Calculated properties

ScH$_{2}$F (space group P4/mmm) was studied in PET-MAD-S 1.6 (machine-learned potential), where its cell volume per atom equals 15 Å^3/atom. Within GFN1-xTB (tight binding), the titanium carbide Ti$_{8}$C$_{5}$ (space group R$\bar{3}$m) (under biaxial strain of -2.25% in the (0001) plane) is found to have a cell volume per atom of 12 Å^3/atom. Within PET-OMat-S (machine-learned potential), the lutetium osmium silicide LuOs$_{2}$Si$_{2}$ (space group I4/mmm) (under biaxial strain of +3% in the (100) plane) is found to have a cell volume per atom of 17 Å^3/atom. intermetallic Fe$_{2}$PtPdNi$_{4}$ (space group Amm2) was studied in PET-OMat-S (machine-learned potential), where its cell volume per atom equals 12 Å^3/atom. intermetallic PdSn$_{4}$ (space group Ccce) (under biaxial strain of -0.75% in the (100) plane) was studied in DFT (PBE), where its cell volume per atom equals 25 Å^3/atom. Measurements on unstrained PdSn4 (Ccce) find a volume of 23.55 Å³/atom (diffraction). Within PET-OMat-S (machine-learned potential), the ruthenium vanadium tungsten oxide RuV$_{2}$WO$_{10}$ (space group Pmn2$_{1}$) (under biaxial strain of +1% in the (001) plane) is found to have a cell volume per atom of 17 Å^3/atom. GaAuSTe (space group Fmmm) (under 1 GPa) was studied in DFT (PBEsol), where its cell volume per atom equals 21 Å^3/atom. Within optB86b-vdW, CuSiN2 (space group P-6m2) is found to have a cell volume per atom of 11 Å^3/atom. Within PBE+D3(BJ), Ga4Se3S (space group P3m1) is found to have a cell volume per atom of 24 Å^3/atom. the tantalum tungsten molybdenum phosphide TaWMo$_{2}$P$_{4}$ (space group Pmm2) (under biaxial strain of -1.6% in the (001) plane) was studied in PET-OMat-S (machine-learned potential), where its cell volume per atom equals 15 Å^3/atom. rhombohedral double perovskite TaBiBa$_{2}$O$_{6}$ was studied in vdW-DF2, where its cell volume per atom equals 17 Å^3/atom. the calcium lead aluminum telluride CaPbAl$_{4}$Te$_{8}$ (space group P422) was studied in DFT (PBE), where its cell volume per atom equals 33 Å^3/atom. Within DFT (r2SCAN), the iridium arsenide IrAs (space group P6$_{3}$/mmc) is found to have a cell volume per atom of 17 Å^3/atom. Within MACE-MPA-0+D3(BJ) (machine-learned potential), tetragonal YLiO$_{2}$ (space group I4$_{1}$/amd) is found to have a cell volume per atom of 12 Å^3/atom. Measurements on YLiO2 (P21/c) find a volume of 12.87 Å³/atom (diffraction). ordered In$_{0.6}$Al$_{0.4}$Sb (space group Imm2) was studied in MACE-MPA-0 (machine-learned potential), where its cell volume per atom equals 33 Å^3/atom. Within DFT (PBEsol), the sodium lithium tantalum selenide NaLiTa$_{2}$Se$_{6}$ (space group R32) is found to have a cell volume per atom of 23 Å^3/atom. ordered PbSe$_{0.25}$S$_{0.75}$ (space group Pm$\bar{3}$m) (under biaxial strain of +1.2% in the (001) plane) was studied in PET-OMat-S (machine-learned potential), where its cell volume per atom equals 28 Å^3/atom. PtP$_{2}$ (platinum diphosphide) (space group C2/c) was studied in DFT (r2SCAN), where its cell volume per atom equals 17 Å^3/atom. Measurements on PtP2 (Pa-3) find a volume of 15.40 Å³/atom (diffraction). Within DFT (PBE), the hafnium niobium carbide HfNbC$_{2}$ (space group P4/mmm) (under biaxial strain of +0.8% in the (100) plane) is found to have a cell volume per atom of 12 Å^3/atom. Within PET-OMat-S (machine-learned potential), the cadmium nickel sulfide CdNiS$_{2}$ (space group Fd$\bar{3}$m) is found to have a cell volume per atom of 17 Å^3/atom. CsKFe4As4 (space group Cmmm) was studied in MACE-MPA-0 (machine-learned potential), where its cell volume per atom equals 21 Å^3/atom. intermetallic IrCu (space group P$\bar{6}$m2) was studied in MACE-MPA-0 (machine-learned potential), where its cell volume per atom equals 13 Å^3/atom. Zn2SSe (space group F-43m) was studied in DFT (PBEsol), where its cell volume per atom equals 21 Å^3/atom. Within MACE-MPA-0 (machine-learned potential), intermetallic RuNiAl$_{2}$ (space group P4/mmm) is found to have a cell volume per atom of 13 Å^3/atom.